DFT results

Formula & Space group & Case & Theory & Atomic volume [Å^3/atom] & measured \\
\hline
body-centered cubic W & - & -1.5% strain applied along the [111] axis & DFT-PBEsol & 15.6 & unstrained W (Im-3m): volume = 15.85 Å³/atom (298 K, diffraction) \\
SnSSe & Pmn2_1, #31 & - & rev-vdW-DF2 & 24.7 & - \\
La2Ir3GaSi4 & P-4m2, #115 & - & PET-MAD-S 1.6 (machine-learned potential) & 17.9 & - \\
TaNb5P6 & R3, #146 & - & DFT-PBEsol & 18.8 & - \\
CaCuO2 & Cmmm, #65 & at a pressure of 8 GPa & MACE-MPA-0 (machine-learned potential) & 11.3 & - \\
ZrSeTe & I2_12_12_1, #24 & +1% strain applied along the [010] axis & DFT-PBEsol & 34.3 & - \\
Na2BaSrB2O6 & C2/m, #12 & C2/m site ordering, fraction of unlike pairs = 40% & DFT-r2SCAN & 12.8 & - \\
Ga2AlAs3 & I-4m2, #119 & (001) plane strained biaxially by -2.4% & DFT-r2SCAN & 22.2 & - \\
Mn2TiS4 & Cm, #8 & (001) plane strained biaxially by -1.6% & PET-OMat-S (machine-learned potential) & 15.3 & - \\
Fe3CoMn2 & C2/m, #12 & (001) plane strained biaxially by +0.8% & CHGNet 0.3.0 (machine-learned potential) & 10.6 & - \\
EuPt & P6_3/mmc, #194 & - & PET-OMat-S (machine-learned potential) & 26.0 & - \\
LiYbGa & P-6m2, #187 & - & DFT-PBEsol & 20.4 & - \\
CoAsS & Pmn2_1, #31 & starting from the P21 structure & DFT-PBEsol & 14.3 & CoAsS (Pca21): volume = 14.51 Å³/atom (diffraction) \\
Mg2Be2ZnTe5 & R3m & - & PET-MAD-S 1.6 (machine-learned potential) & 23.0 & - \\
enargite-type Cu3PSe4 & - & +1% strain applied along the [100] axis & DFT-r2SCAN & 20.5 & unstrained Cu3PSe4 (Pmn21): volume = 20.45 Å³/atom (diffraction) \\
BeAs2 & C2/c, #15 & at a pressure of 4 GPa & revTPSS & 18.1 & - \\